Calculations on the (10-10) facet of Zr-Pd-Au-Zn compound Zr3PdAu2Zn3 [P-62m, No. 189] (12.9 Å thick film) with HISS yield a calculated band gap of 0.00 eV.
In the lab, bulk CoGe (P213) shows a band gap of 0 eV (metallic, no gap). With HSE, we obtain for the (100) surface of CoGe [Pnma] (8.0 Å film) a calculated band gap of 0.00 eV.